{"compound": "Bi3InSe6", "space_group": "No. 160", "observed": "Bi1.5In0.5Se3 (alloy, R-3m): band gap = 0.6 eV (film, optical)", "method": "r2SCAN+D3(BJ)", "calculated band gap [eV]": 0.80}